First-principles data

DFT-HSE06 run on PbGeSeO6 in P312, no. 149, +1.5% uniaxial strain along [0001] finished: mean atomic volume = 13 A^3/atom
DFT-r2SCAN run on yttrium manganese nickel arsenide (Y2MnNi4As3) in P-4m2, no. 115 finished: mean atomic volume = 16 A^3/atom
DFT-PBEsol run on SrPtSn2 in Cmcm finished: mean atomic volume = 26 A^3/atom
mBEEF run on yttrium gallium oxide (YGaO3) in Pm-3m, no. 221 finished: mean atomic volume = 11 A^3/atom
DFT-HSE06 run on ScTiCu in Cmmm (remark: doubtful) finished: mean atomic volume = 18 A^3/atom
MACE-MPA-0 (machine-learned potential) run on cadmium zinc tin oxide (CdZnSnO4) in P2/m, no. 10 finished: mean atomic volume = 12 A^3/atom
DFT-r2SCAN run on strontium magnesium zinc silicide (SrMgZnSi2) in I-4m2, no. 119 finished: mean atomic volume = 21 A^3/atom
optPBE-vdW run on Mn3Pt2Pd5 intermetallic in P4/mmm, no. 123 finished: mean atomic volume = 15 A^3/atom
DFT-PBEsol run on stannite ZnCu2GeS4 in I-42m, no. 121 finished: mean atomic volume = 18 A^3/atom
DFT-PBEsol run on potassium uranium oxide (K2UO4) in I4/mmm, no. 139 finished: mean atomic volume = 18 A^3/atom; vs lab value: volume = 17.62 Å³/atom (diffraction)
MEAM (force field) run on Mn5Fe intermetallic in Cm, no. 8, -0.8% biaxial strain in the (100) plane finished: mean atomic volume = 12 A^3/atom
DFT-r2SCAN run on iron cobalt nickel boride (FeCoNi6B4) in Amm2, no. 38, at 8 GPa finished: mean atomic volume = 8 A^3/atom